{"compound": "sphalerite ZnSe", "measured": "volume 22.76 Å³/atom (diffraction)", "method": "revPBE+D3(BJ)", "cell volume per atom [Å³/atom]": 22}
{"compound": "alpha-Sn", "space_group": "Fd-3m", "system": "-1% biaxial strain in the (001) plane", "measured": "unstrained Sn (Fd-3m): volume 34.19 Å³/atom (diffraction)", "method": "PET-OMAD-S (machine-learned potential)", "cell volume per atom [Å³/atom]": 34}
{"compound": "trigonal BeHgZnTe3", "space_group": "#156", "method": "DFT (PBEsol)", "cell volume per atom [Å³/atom]": 28}
{"compound": "cubic Be2C", "space_group": "#225", "system": "+0.8% uniaxial strain along [111]", "measured": "unstrained Be2C (Fm-3m): volume 6.77 Å³/atom (diffraction)", "method": "DFT (PBEsol)", "cell volume per atom [Å³/atom]": 7}
{"compound": "TiWPtCu", "space_group": "P4mm", "method": "r2SCAN+SOC", "cell volume per atom [Å³/atom]": 15}
{"compound": "tetragonal La2PSe", "space_group": "#123", "method": "PET-OMAD-S (machine-learned potential)", "cell volume per atom [Å³/atom]": 27}
{"compound": "hexagonal BeTiSi", "space_group": "#194", "method": "DFT (PBEsol)", "cell volume per atom [Å³/atom]": 12}
{"compound": "rocksalt SrTe", "space_group": "#225", "method": "DFT (PBEsol)", "cell volume per atom [Å³/atom]": 36}
{"compound": "trigonal Al2PAs", "space_group": "#156", "system": "+1.2% biaxial strain in the (11-20) plane", "method": "DFT (PBEsol)", "cell volume per atom [Å³/atom]": 22}
{"compound": "tetragonal LiBeP", "space_group": "#129", "measured": "volume 13.15 Å³/atom (diffraction)", "method": "DFT (PBEsol)", "cell volume per atom [Å³/atom]": 13}
{"compound": "TiTaRu2", "space_group": "P-6m2", "method": "DFT (PBE)", "cell volume per atom [Å³/atom]": 16}
{"compound": "trigonal GaAl2As3", "space_group": "#156", "method": "PET-OMAD-S (machine-learned potential)", "cell volume per atom [Å³/atom]": 23}
{"compound": "MnP-type PdSi", "space_group": "#62", "measured": "volume 14.65 Å³/atom (diffraction)", "method": "DFT-LDA", "cell volume per atom [Å³/atom]": 14}
{"compound": "cubic BN", "system": "at 12 GPa", "measured": "BN (F-43m) at ambient pressure: volume 5.91 Å³/atom (diffraction)", "method": "PET-MAD-S 1.6 (machine-learned potential)", "cell volume per atom [Å³/atom]": 6}
{"compound": "MgCd2S3", "space_group": "P3m1", "method": "PET-OMAD-S (machine-learned potential)", "cell volume per atom [Å³/atom]": 24}
{"compound": "2H-SiC", "system": "-0.75% biaxial strain in the (10-10) plane", "measured": "unstrained SiC (P63mc): volume 10.34 Å³/atom (diffraction)", "method": "PBE+D3(BJ)", "cell volume per atom [Å³/atom]": 10}
{"compound": "trigonal AgCuAl", "space_group": "#156", "method": "r2SCAN meta-GGA", "cell volume per atom [Å³/atom]": 15}
{"compound": "sphalerite-type CdSe", "system": "-0.8% uniaxial strain along [001]", "measured": "unstrained CdSe (P63mc): volume 28.05 Å³/atom (diffraction)", "method": "DFT-LDA", "cell volume per atom [Å³/atom]": 28}
{"compound": "hexagonal TaWC2", "space_group": "#187", "method": "SevenNet-l3i5 (machine-learned potential)", "cell volume per atom [Å³/atom]": 11}
{"compound": "CuAu-ordered GaAlN2", "space_group": "P-4m2", "method": "PET-MAD-S 1.6 (machine-learned potential)", "cell volume per atom [Å³/atom]": 11}
{"compound": "hexagonal LaCdGe", "space_group": "#186", "method": "r2SCAN meta-GGA", "cell volume per atom [Å³/atom]": 26}
{"compound": "rhombohedral CuRhO2", "space_group": "#166", "measured": "volume 11.71 Å³/atom (diffraction)", "method": "DFT (PBEsol)", "cell volume per atom [Å³/atom]": 10}
{"compound": "In2GaN3", "space_group": "P-3m1", "system": "+1% biaxial strain in the (0001) plane", "method": "DFT (PBEsol)", "cell volume per atom [Å³/atom]": 12}
{"compound": "delafossite CuGaO2", "system": "at 5 GPa", "measured": "CuGaO2 (R-3m) at ambient pressure: volume 11.32 Å³/atom (diffraction)", "method": "DFT-LDA", "cell volume per atom [Å³/atom]": 11}